According to PBEsol, Sr3GeTe (P3m1, trigonal) has a crystallographic density Dx of 4.363 g/cm^3, an average nearest-neighbor distance of 3.233 angstrom, a unit cell dimension a of 5.061 angstrom, a length of lattice vector c of 7.945 angstrom and a mean Te-site bond distance (CN = 7) of 3.495 angstrom.
According to PBEsol, MgAl2ZrO6 (P4/mmm, tetragonal) has an enthalpy of formation of -2.8 eV per atom.
At the PBEsol level, Na2FBr (Pmmn, orthorhombic) (-2.4% biaxial (100) strain at constant perpendicular cell length) shows a calculated direct gap Eg,dir of 3.338 eV.
At the r²SCAN level, InGa5N6 (P3m1) (+1.5% biaxial strain in the (0001) plane) shows an electron band mass of 0.15 m_0.
According to PBE, Cd6ZnSTe6 (Cm, monoclinic) (+0.5% (100) biaxial strain) has an electron band mass of 0.07 m_0.
According to rev-vdW-DF2, ordered W0.5Mo0.5Te2 (P-3m1, trigonal) (+2% (0001) biaxial strain) has a unit cell dimension a of 3.605 angstrom, a length of lattice vector c of 27.89 angstrom, a crystallographic density Dx of 8.358 g/cm^3, an average nearest-neighbor distance of 2.747 angstrom, a smallest first-neighbour distance of tungsten of 2.749 angstrom and a maximum distance from W to its first-shell neighbors of 2.749 angstrom.
According to PBE, MoVTe4 (P-6m2, hexagonal) has a DOS near EF (about ±0.2 eV) of 0.193 states/eV per atom, a spin polarisation of the electronic states near the Fermi level of -33.70 % and a largest single-site spin moment (m_max) of 1.259 μ_B.
According to HSE06@PBE, LiBS2 (P3m1) (-1% uniaxial strain along [0001]) has a calculated direct gap Eg,dir of 2.393 eV.
At the HSE06@PBE level, a two-dimensional crystal of InTe (indium monotelluride) shows a calculated E_gap of 2.3 eV.
At the PBEsol level, a two-dimensional crystal of TaTeSe shows a work function of 5.0 eV.
According to SCAN, YReRu2Si2 (Cmmm) has a DOS near EF (about ±0.2 eV) of 0.756 states/eV per atom.
According to RPBE, ordered Hf0.25Zr0.25Ti0.5O2 (Pm, monoclinic) (under uniaxial strain of +2% in the [001] direction, other dimensions fixed) has an electron band mass of 1.05 m_0.
According to PBEsol, a two-dimensional crystal of Hg3Pb2SiCl18 has an electron affinity (EA) of 6.1 eV.
According to HSE06, hexagonal-diamond germanium (P6_3/mmc, hexagonal) has a calculated direct gap Eg,dir of 0.395 eV.
According to MACE-MPA-0+D3(BJ) (machine-learned potential), WSeTe (P-6m2) (+0.75% biaxial strain in the (0001) plane) has an atomic volume of 23 Å³/atom.
At the SevenNet-l3i5 (machine-learned potential) level, SbNbO4 (Cmmm, orthorhombic) shows an enthalpy of formation of -1.9 eV per atom.
At the GLLB-SC level, Rb2SnCl6 (Fm-3m) (at 1 GPa) shows an electron band mass of 0.51 m_0.
According to PBE, MgZnW2O8 (P2) has an electron band mass of 1.72 m_0.
At the r²SCAN level, hcp cesium shows a crystallographic density Dx of 1.782 g/cm^3, an average nearest-neighbor distance of 5.579 angstrom, a unit cell dimension a of 5.610 angstrom, a length of lattice vector c of 9.084 angstrom and a shortest distance between cesium and a neighbouring atom of 5.579 angstrom. Measurements on Cs (Im-3m) find a density of 1.87 g/cm³ (293 K).
According to PBEsol, LaYO3 (P-3m1) (+1.5% biaxial strain in the (0001) plane) has a unit cell dimension a of 3.833 angstrom, a length of lattice vector c of 11.61 angstrom, a crystallographic density Dx of 6.201 g/cm^3, an average nearest-neighbor distance of 2.336 angstrom, a smallest first-neighbour distance of oxygen of 2.219 angstrom and a maximum distance from O to its first-shell neighbors of 3.104 angstrom.
At the PBE level, PtPd3Si4 (Pm, monoclinic) (+3.6% (010) biaxial strain) shows a DOS near EF (about ±0.2 eV) of 0.291 states/eV per atom, a total energy per atom referenced to zero strain of 16.29 meV/atom and an average in-plane stress (tensile positive) of 4.498 GPa.
At the PET-OMat-S (machine-learned potential) level, Co6Pd (C2/m, monoclinic) (-3% (100) biaxial strain) shows a total energy per atom referenced to zero strain of 17.29 meV/atom and an average in-plane stress (tensile positive) of -8.515 GPa.
At the vdW-DF-cx level, Ta2CN (C2/m, monoclinic) shows a DOS near EF (about ±0.2 eV) of 0.306 states/eV per atom.
At the PBE level, VAlS3 (R32) (remark: doubtful: it includes the strain energy of another functional's geometry) shows an enthalpy of formation of -1.0 eV per atom.
According to PBE, In3SbP2 (I-4m2, tetragonal) has a calculated E_gap of 0.0 eV.
According to PBE, ScBiO3 (R32) has a crystallographic density Dx of 6.990 g/cm^3, an average nearest-neighbor distance of 2.182 angstrom, a unit cell dimension a of 5.751 angstrom, a length of lattice vector c of 15.03 angstrom and a mean Bi-site bond distance (CN = 6) of 2.416 angstrom.
At the PBE level, wittichenite (Cu3BiS3) (-3.6% biaxial (100) strain at constant perpendicular cell length) shows a calculated direct gap Eg,dir of 0.442 eV. As measured, Cu3BiS3 (P212121) has a smallest direct gap of 1.18 eV (film, 80 K, optical absorption onset).
According to PW91, Ba2Pd4PGe3 (P4mm) (remark: doubtful: the k-mesh, or the interpolation on it, may be too coarse) has a DOS near EF (about ±0.2 eV) of 0.485 states/eV per atom.
According to PBEsol, MnCoNi6 (P4/mmm, tetragonal) (under uniaxial strain of +2% in the [001] direction, other dimensions fixed) has a magnetic moment per atom of 1.1 μ_B/atom.
At the LDA level, Li2MgSi2O6 (R-3, rhombohedral) shows a hole eff. mass (directional harmonic avg.) of 2.646 m_0.
According to WC, ScInN2 (Pmn21) has an electron band mass of 0.34 m_0.
According to PBEsol, NaBiTi2O6 (R3) (+0.8% uniaxial strain along [0001]) has a calculated direct gap Eg,dir of 2.806 eV. In experiments on unstrained Na0.5Bi0.5TiO3 (alloy, R3c), the optical gap is 3.03 eV (ceramic, UV-visible).